First-principles data

Q: What does HSE give for Rb2AgNbS4 (space group Fddd)?
A: The computed bandgap is 3.13 eV.

Task: estimate the r2SCANh result for gamma-Ag2WO4 (space group Fd-3m).
Answer: computed bandgap 3.03 eV
As measured, it has a band gap of 3.21 eV (powder, diffuse reflectance).

Task: estimate the HSE result for SrZn2Sb2 (space group Pnma).
Answer: computed bandgap 0.64 eV
When SrZn2Sb2 (P-3m1) is measured, the band gap is 0.27 eV (polycrystal, thermal gap from the Seebeck maximum).

Task: estimate the r2SCAN+D4 result for As2TeSeS (space group P1).
Answer: computed bandgap 1.21 eV